Simulation summary

- titanium(IV) selenide [Fd-3m]: DFT-PBEsol formation energy -1.11 eV per atom
- Ag3PSe4 [P-43m]: PET-OMAD-S (machine-learned potential) shear modulus (Hill average) 13.55 GPa, Young's modulus (Hill average) 37.62 GPa, elastic constant C11 67.96 GPa, elastic constant C12 49.67 GPa, elastic constant C44 17.65 GPa, Poisson's ratio (Hill average) 0.388
- magnesium monosulfide [P42/mnm]: evGW0@r2SCAN calculated band gap 5.47 eV
- Fe3Ir4Ga [P4/mmm]: SevenNet-0 (machine-learned potential) (remark: doubtful: it relaxed to a cell whose proportions differ from the given one's by over 8%) formation energy -0.14 eV per atom
- Al3BN2P2 [P-4m2], +2.4% biaxial strain in the (001) plane: optB88-vdW lowest optical phonon at the zone centre (negative if imaginary) 181.2 cm⁻¹
- SiSTe [P21/c]: PET-OMAD-S+D3(BJ) (machine-learned potential) volume 25.8 Å³ per atom
- Al3InO6 [R-3]: ωB97X calculated smallest direct gap 10.88 eV
- distrontium copper trioxide [Immm], -2% (010) biaxial strain: PET-OMAD-S (machine-learned potential) lowest optical phonon at the zone centre (negative if imaginary) 122.0 cm⁻¹
- CdBaO2 [R-3m]: DFT (LDA) volume 15.8 Å³ per atom; vs measured: CdBaO2 (Pnma): volume 16.86 Å³/atom (diffraction)
- SiBiTe3 [R-3]: r2SCAN+D3(BJ) lowest optical phonon at the zone centre (negative if imaginary) 31.00 cm⁻¹
- In6Cd3Hf2La [C2/m]: DFT-HSE06 calculated band gap 0.00 eV
- W3HfTa2 [Cmmm]: r2SCAN+D3(BJ)-ATM density of states within about 0.2 eV of the Fermi level 0.919 states/eV per atom